Computed values

* Ag2GeSTe2 in Cmc21: optB86b-vdW theoretical band gap 0.00 eV
* Al₃Rh₂Ru in P4/mmm, no. 123, same cell size and shape as RuCo₂Al₃: r2SCAN theoretical band gap 0.00 eV
* GaK₂H₅ in P4/mmm, no. 123, same cell size and shape as K₂AlH₅: HSE06 theoretical band gap 2.10 eV
* NaCdPO4 in I-4, +3% biaxial strain in the (100) plane, other dimensions held: DD-RSH-CAM theoretical band gap 7.70 eV
* Al3GaC2O2 in Fmm2, -1.6% uniaxial strain along [010]: HISS theoretical band gap 2.37 eV
* GdHBr₂ in P6₃/mmc, no. 194: PBEsol+U+SOC theoretical band gap 3.05 eV
* WOCl3 in Cmcm: r2SCAN+rVV10 theoretical band gap 0.00 eV
* HfAg₂Br₄Cl₂ in C2/m, no. 12: HSE06+D3 theoretical band gap 3.47 eV
* CdAl4P4Te in R3m, +2% uniaxial strain along [11-20]: r2SCAN theoretical band gap 0.43 eV
* ZnAg₂GeSe₂Te₂ in C2, no. 5: evGW0@r2SCAN theoretical band gap 0.31 eV
* Ba2ZrNbO6 in Fm-3m, at 6 GPa: HSEsol theoretical band gap 0.00 eV
* ordered In₀.₂Al₀.₈P in R3m, no. 160: HSE06 theoretical band gap 1.79 eV
* GaCuPdHf in F4̄3m, no. 216: HISS theoretical band gap 0.00 eV
* GaAuZr in F4̄3m, no. 216, +1.5% uniaxial deformation along [001], cell otherwise fixed: r2SCAN theoretical band gap 0.75 eV
* Sc4PdPt3Zn2 in Cm: r2SCAN theoretical band gap 0.00 eV
* Ni₂InSi₂ in I4/mmm, no. 139, same cell size and shape as MgNi₂Si₂: r2SCAN theoretical band gap 0.00 eV
* RuVAs in F4̄3m, no. 216: M08-HX theoretical band gap 3.39 eV
* roquesite (copper indium disulfide), (001)-plane biaxial strain: +2%: GW (G₀W₀@HSE06) theoretical band gap 0.99 eV [experiment: unstrained CuInS2 (I-42d): band gap = 1.55 eV (bulk)]
* Cu₂ThK₂S₄ in C2/m, no. 12, (100)-plane biaxial strain: +1.5%: TM theoretical band gap 1.20 eV [experiment: unstrained Cu2ThK2S4 (C2/m): optical gap = 2.17 eV (at an unstated temperature, by optical spectroscopy)]
* InSBr in Pmn21: LDA theoretical band gap 1.41 eV
* Cr3Si-type V₃Ge, +1.2% [110] uniaxial strain: r2SCAN+rVV10 theoretical band gap 0.00 eV [experiment: unstrained V3Ge (A15, Pm-3n): band gap = 0 eV (a metal, no gap)]
* CaCsSCl in R3m: HSE06 theoretical band gap 4.17 eV
* AlN in F-43m, +1% biaxial strain in the (001) plane: evGW0@r2SCAN theoretical band gap 5.11 eV [experiment: unstrained AlN (zinc blende, F-43m): band gap = 5.34 eV (indirect)]
* Ag₂KFrTe₂ in P3̄m1, no. 164: r2SCANh theoretical band gap 1.38 eV